DFT results

hexagonal NbSnS₂Se₂ [P-6m2, no. 187], under 2 GPa pressure
functional: r2SCAN+D3(BJ)
V/N: 21.1 Å³/atom

orthorhombic platinum germanide (PtGe₂) [Pnnm, no. 58]
functional: PBEsol
V/N: 17.4 Å³/atom
measured: volume = 17.39 Å³/atom (diffraction)